SnHgSe (#156), (11-20) surface, 6.2 Å thick layer; HSE06; computed minimum vertical band gap: 1.784 eV
Al2InP2As (#8), (010) surface, 8.0 Å thick layer; r2SCAN; computed minimum vertical band gap: 1.973 eV
Zn2HgS3, (11-20)-oriented slab, film thickness ~8 Å, plane indexed on the ordered lattice; r2SCAN; computed minimum vertical band gap: 1.989 eV
ZrSn3Se8 (P2/m), sheet, 2 layers; OFR2; computed minimum vertical band gap: 0.407 eV
InBiTe2 (R3m), (11-20) surface, 13.1 Å film; PBEsol; computed minimum vertical band gap: 0.480 eV
ZnSe (#59), (100) surface, 6.0 Å thick layer; HSE03; computed minimum vertical band gap: 2.667 eV; vs expt.: bulk ZnSe (F-43m): band gap 2.7 eV (bulk)
cubic BAs (#216); HSE06@PBE; computed minimum vertical band gap: 4.090 eV; vs expt.: smallest direct gap 4.12 eV (298 K, ellipsometry)
Ga3PAs2 (C2); HSE06; computed minimum vertical band gap: 1.830 eV
ZrHfS2Se2 (#12), freestanding sheet, 3L; HSE03; computed minimum vertical band gap: 1.312 eV; hole eff. mass (directional harmonic avg.): 0.229 m₀
Ba2GeO2Te2 (P21/m); HSE12s; computed minimum vertical band gap: 1.481 eV
K3OBr (#127), (100) surface, 14.5 Å thick layer; HISS; computed minimum vertical band gap: 1.996 eV
SnSe2 (R-3m), sheet, 3 layers; HSE06+D3; computed minimum vertical band gap: 1.599 eV; vs expt.: bulk SnSe2 (P-3m1): smallest direct gap 1.62 eV (optical measurement)
HgCd2S2Te (#119), (100) surface, 10.8 Å thick layer; sX-LDA; computed minimum vertical band gap: 1.207 eV
GeBiTe3 (#162); r2SCAN+D3(BJ)-ATM; computed minimum vertical band gap: 0.613 eV
Ge3Si (I-42d), (110) surface, 11.9 Å film, hydrogen-capped; r2SCAN+D3(BJ); computed minimum vertical band gap: 1.216 eV
Cd2MgSTe2 (#8), (010) surface, 11.0 Å thick layer; r2SCAN; computed minimum vertical band gap: 2.263 eV
Sb2Te5 (#12), freestanding sheet, 3L; HISS+SOC; computed minimum vertical band gap: 0.846 eV
Cs2PoI6 (Fm-3m), (111) surface, 6.8 Å film; HSE06; computed minimum vertical band gap: 2.852 eV
Cu3InO2 (#64); HISS; computed minimum vertical band gap: 1.248 eV
SnZnCu2SeTe3 (#8), (010) surface, 4.2 Å thick layer; HSE06; computed minimum vertical band gap: 1.618 eV
SnGe5 (#36), (100) surface, 12.3 Å layer with hydrogen surface passivation; r2SCAN; computed minimum vertical band gap: 1.184 eV
Cd2OSe (I-42d), (110) surface, 3.9 Å film; HSE06; computed minimum vertical band gap: 2.888 eV
CdSiPAs (Cc), (010) surface, 8.1 Å film; HISS; computed minimum vertical band gap: 1.726 eV
SnAg2BeSe4 (#82), (100) surface, 8.8 Å thick layer; PBEsol; computed minimum vertical band gap: 0.844 eV
rutile TiO2 (P42/mnm), (110) surface, 9.8 Å film; HSE06; computed minimum vertical band gap: 2.821 eV; vs expt.: bulk TiO2 (rutile, P42/mnm): smallest direct gap 3.2 eV
IrPTe (P213), (001) surface, 6.0 Å film; HISS; computed minimum vertical band gap: 1.203 eV
SnInBr3 (#161), (11-20) surface, 15.9 Å thick layer; HISS; computed minimum vertical band gap: 2.789 eV
HfGa2CdO6 (#164), (11-20) surface, 6.8 Å thick layer; HSE06; computed minimum vertical band gap: 3.332 eV
SrGeF6 (#166); HSEsol; computed minimum vertical band gap: 8.130 eV; hole eff. mass (directional harmonic avg.): 2.728 m₀
BiCaO2Cl (#11); HSE06; computed minimum vertical band gap: 5.019 eV
Ge2Si (#10), (100) surface, 10.3 Å layer with hydrogen surface passivation; HSE12s; computed minimum vertical band gap: 1.886 eV
CdPb2SeTe2 (#12), (110) surface, 8.3 Å thick layer; HISS; computed minimum vertical band gap: 2.171 eV